DFT results

Within GW (G0W0 from LDA), AgScF4 in P4/mmm (at 16 GPa) is found to have a computed Eg of 4.8 eV. Within PBE, SnSi6C7 in I-4m2 (under biaxial strain of -2% in the (001) plane) is found to have an average volume per atom of 11 Å^3/atom. zirconium tin carbide MAX phase in P63/mmc was studied in revTPSS, where its electronic density of states near the Fermi level (within about 0.2 eV) equals 0.398 states/eV per atom. Within PBE, Cd2SSe in P3m1 (remark: doubtful) is found to have a mean clamped-ion dielectric constant of 7.317 and a zero-frequency electronic refractive index (directional average) of 2.705. Experimentally, Cd2SSe (alloy, P63mc) has a refractive index of 2.35 (film, transmission). Within PBE, NiSnSb in Pbca is found to have a formation energy per atom of -0.2 eV atom⁻¹. Within PBEsol, ZrO2 (zirconia) in Pca21 is found to have an isotropic shear modulus μ (Hill approximation) of 104.2 GPa, an isotropic Young's modulus in the Voigt–Reuss–Hill (VRH) scheme of 268.0 GPa, a total-energy difference E − E_P21/c of 17.60 meV/atom, a VRH Poisson's ratio of 0.286 and a longitudinal wave velocity of the polycrystalline aggregate of 7.559 km/s. As measured, ZrO2 (phase not stated) has a shear modulus of 95 GPa (ceramic, 298 K, dense, CaO-stabilised), a Young's modulus of 205 GPa (298 K, typical structural ceramic), a Poisson's ratio of 0.31 (engineering ceramic) and a longitudinal speed of sound of 7020 m/s, or 7.02 km/s (ceramic, sample density 5.70 g/cm3). Within r²SCAN, In2GeSiO7 in Cm (remark: without LO-TO splitting) is found to have a maximum zone-center phonon frequency (no LO-TO splitting) of 1095 cm⁻¹. Within PBE+D3(BJ), hexagonal copper(II) selenide (initial structure: P63/mmc) is found to have an average volume per atom of 20 Å^3/atom. In experiments on CuSe (P63/mmc), the volume is 19.31 Å³/atom (diffraction). MgCdSn2O6 in R3 (at p = 8 GPa) was studied in PBE (remark: without LO-TO splitting), where its maximum zone-center phonon frequency (no LO-TO splitting) equals 635 cm⁻¹. Within Stillinger-Weber (force field), Cd2Hg5Se7 in R3m (remark: without LO-TO splitting) is found to have a maximum zone-center phonon frequency (no LO-TO splitting) of 248 cm⁻¹. PtCu2 in P-3m1 was studied in PET-MAD-S 1.6 (machine-learned potential) (remark: without LO-TO splitting), where its maximum zone-center phonon frequency (no LO-TO splitting) equals 241 cm⁻¹. CsFe2SiAs in I4mm (spins ferromagnetic) was studied in PBEsol, where its average volume per atom equals 21 Å^3/atom. NaAlSi in P4/nmm was studied in PBE+D3(BJ), where its electronic density of states near the Fermi level (within about 0.2 eV) equals 0.139 states/eV per atom. Within PBE+D3(BJ), AlBNSb in P-6m2 is found to have a bulk modulus K of 70 GPa. wurtzite aluminum arsenide in P63mc (uniaxial strain ∥ [1-100]: +1.5%, transverse dimensions constant) was studied in GW (G0W0 from PBEsol), where its computed Eg equals 2.2 eV. Measurements on unstrained AlAs (F-43m) find a band gap of 2.16 eV (approximate). Within optB88-vdW, α-cristobalite SiO2 in P41212 (-1.5% uniaxial strain along [001]) is found to have an energy relative to the unstrained structure of 0.388 meV/atom and a uniaxial normal stress (compression negative) of -0.673 GPa.